Within rMS-RPBEl, Hf4GaC2Te (P-6m2, no. 187) is found to have a ΔHf of -0.8 eV/atom.

Within r2SCAN, NaMg3CdP3 (Pmm2, no. 25) is found to have a ΔHf of -0.6 eV/atom.

Within r2SCAN+D3(BJ), Ca4ZnCu5Ga2 (Amm2) (remark: doubtful: it includes the strain energy of another functional's geometry) is found to have a ΔHf of -0.3 eV/atom.

FeCSi (C2/m, no. 12) was studied in PBEsol (remark: not the ground state), where its ΔHf equals 0.2 eV/atom.

PrCuO3 (R-3c, no. 167) was studied in PBEsol, where its ΔHf equals -2.1 eV/atom.

Within r2SCAN, K2TlNbO4 (I-42m, no. 121) is found to have a ΔHf of -2.2 eV/atom.

Within HSE06, V2Re2STe7 (P3m1) (remark: doubtful: it includes the strain energy of another functional's geometry) is found to have a ΔHf of -0.2 eV/atom.

Zn2PtO4 (Imma) (Imma order with 62% unlike pairs) was studied in r2SCAN, where its ΔHf equals -0.8 eV/atom.

Within r2SCAN, SrPt2GaAl (I-4m2, no. 119) is found to have a ΔHf of -1.0 eV/atom.

Within r2SCAN, SrLi2Se2 (I4_1/amd, no. 141) is found to have a ΔHf of -1.6 eV/atom.

TiNb5NiPt (Pmm2, no. 25) was studied in HSE06, where its ΔHf equals -0.3 eV/atom.

Zr2Si2CGe3 (Cmm2, no. 35) was studied in HSE06 (remark: doubtful: it includes the strain energy of another functional's geometry), where its ΔHf equals 0.2 eV/atom.

Ca2Si3O8 (C2/m) was studied in TM (remark: doubtful: it includes the strain energy of another functional's geometry), where its ΔHf equals -3.0 eV/atom.

Mg2LaPt (Cmcm, no. 63) was studied in PBEsol, where its ΔHf equals -0.7 eV/atom.

B2PN (Pm, no. 6) was studied in rSCAN (remark: doubtful: it includes the strain energy of another functional's geometry), where its ΔHf equals -0.3 eV/atom.

Measurements on Cu2NiSn (alloy, Fm-3m) find a formation enthalpy of -56.39 kJ/mol, or -0.1461 eV/atom (298 K, tin solution drop calorimetry). Cu2NiSn (P4/mmm) was studied in r2SCAN, where its ΔHf equals 0.0 eV/atom.

MgSnSTe (Amm2) was studied in HSE06 (remark: doubtful: it includes the strain energy of another functional's geometry), where its ΔHf equals -0.6 eV/atom.

CoCu4Al2 (R-3m, no. 166) was studied in HSE06 (remark: doubtful), where its ΔHf equals -0.1 eV/atom.

Within SevenNet-l3i5 (machine-learned potential), SrEuPd4Sn4 (P4mm, no. 99) is found to have a ΔHf of -0.7 eV/atom.

Within HSE06, MnRh4Au (P-1, no. 2) (remark: doubtful: it includes the strain energy of another functional's geometry) is found to have a ΔHf of -0.1 eV/atom.

BaPd2Ga (Pmmn) was studied in r2SCAN+SOC (remark: doubtful: it includes the strain energy of another functional's geometry), where its ΔHf equals -0.7 eV/atom.

Within SevenNet-0 (machine-learned potential), Ti2W2Co2NiPt (Cmmm, no. 65) is found to have a ΔHf of -0.3 eV/atom.

C6H5ClN2 (P-1, no. 2) was studied in LDA, where its ΔHf equals -0.1 eV/atom.

Within WC, MnAu4In3 (I4/mmm) (remark: doubtful: it includes the strain energy of another functional's geometry) is found to have a ΔHf of -0.1 eV/atom.

Within r2SCAN+SOC, ZrTi5AlAs2 (Amm2) (remark: doubtful: it includes the strain energy of another functional's geometry) is found to have a ΔHf of -0.7 eV/atom.

Within PBEsol, OsSn2 (Fmmm) is found to have a ΔHf of 0.1 eV/atom.

Sr2CdGeN (P2_1/m, no. 11) was studied in rev-vdW-DF2 (remark: doubtful: it includes the strain energy of another functional's geometry), where its ΔHf equals -0.5 eV/atom.

Within PET-OMat-S (machine-learned potential), Nb2RuMo (P4/mmm, no. 123) is found to have a ΔHf of -0.2 eV/atom.

Within r2SCAN, InPbGaF6 (P312, no. 149) is found to have a ΔHf of -2.5 eV/atom.

SnAg2SbBi2 (Cm, no. 8) was studied in PET-MAD-S 1.6 (machine-learned potential) (remark: doubtful: it relaxed to a cell whose proportions differ from the given one's by over 8%), where its ΔHf equals 0.2 eV/atom.

Within LAK, PtPd2Te3Se3 (R3, no. 146) (remark: doubtful: it includes the strain energy of another functional's geometry) is found to have a ΔHf of -0.2 eV/atom.

Within LAK, Pb2CdS3 (Immm) (remark: doubtful: it includes the strain energy of another functional's geometry) is found to have a ΔHf of -0.7 eV/atom.